Calculated properties

In experiments on BP (zinc blende, F-43m), the highest zone-centre phonon is 794 cm⁻¹ (300 K, Raman scattering). According to PET-OMat-S (machine-learned potential), BP in P42/mnm (remark: without LO-TO splitting) has a maximum zone-center phonon frequency (no LO-TO splitting) of 845 cm-1.

At the r2SCAN level, MgSc2GeN4 in I-42m (on the lattice of MgSc2SiN4) (remark: without LO-TO splitting) shows a maximum zone-center phonon frequency (no LO-TO splitting) of 735 cm-1.